Benchmark for ErFe2Si2 (I4/mmm)

Lattice constant c: calculated: GGA-PBEsol 9.493 Å | experiment: 9.899 Å (ThCr2Si2 type); 9.876 Å (293 K, powder diffraction)
Lattice constant a: calculated: GGA-PBEsol 3.888 Å | experiment: 3.882 Å (293 K, powder diffraction); 3.889 Å (ThCr2Si2 type)